DFT results

[HSE06@PBE] rutile-type CaBr₂, under uniaxial strain of +2% in the [110] direction, other dimensions fixed: computed minimum vertical band gap = 5.768 eV
[PBEsol] MgZn₅O₆ (P3m1, trigonal), +1.5% isotropic strain within the (10-10) plane: computed minimum vertical band gap = 0.853 eV
[LDA] ScInN2 (C2/m), +2.25% shear strain between [001] and [010]: computed minimum vertical band gap = 1.384 eV
[GW (G₀W₀@PBE)] AuBr (P4₂/ncm, tetragonal), -4.5% [100] uniaxial strain: computed minimum vertical band gap = 2.454 eV
[GLLB-SC] Ge₂N₂O (Cmc2₁, orthorhombic), -0.8% isotropic strain within the (001) plane: computed minimum vertical band gap = 4.991 eV
[HSE06@PBE] In3GaSe4 (P3m1), -1% biaxial strain in the (0001) plane: computed minimum vertical band gap = 1.140 eV
[HSE03] Mg₆S₃Se₂Te (P3m1, trigonal): computed minimum vertical band gap = 2.010 eV
[PBE] TaRuCN (R3m, rhombohedral), constrained to the TaTiCN lattice: computed minimum vertical band gap = 0.625 eV
[PBEsol] GeSc2SeTe3 (Imm2) (remark: doubtful: the gap is so narrow that the bands may be crossed or inverted): computed minimum vertical band gap = 0.189 eV
[LDA] theta-Al2O3 (C2/m), +1.5% biaxial strain in the (001) plane, other dimensions held: computed minimum vertical band gap = 4.333 eV [measured: unstrained Al2O3 (corundum, R-3c): band gap = 9.1 eV (300 K, normal-incidence specular reflectance)]
[HSE06@PBE] AlSb (F-43m), +2% biaxial strain in the (001) plane: computed minimum vertical band gap = 1.823 eV [measured: unstrained AlSb (F-43m): smallest direct gap = 2.3 eV]
[LDA] Sn4Ge2Se3Te3 (P3m1), +6.75% shear strain between [0001] and [11-20] (remark: doubtful: the gap is so narrow that the bands may be crossed or inverted): computed minimum vertical band gap = 0.443 eV
[HSE06] K₄HgCS (R3m, rhombohedral): computed minimum vertical band gap = 1.014 eV
[PBEsol] MgCd₂ZnS₄ (P3m1, trigonal), -1.2% [11-20] uniaxial strain: computed minimum vertical band gap = 1.494 eV
[HSEsol] GeSn₅N₈ (Pm, monoclinic): computed minimum vertical band gap = 1.247 eV
[PBE0@PBE] Mg₂SiGeO₆ (R3, rhombohedral), +1.5% isotropic strain within the (0001) plane: computed minimum vertical band gap = 7.228 eV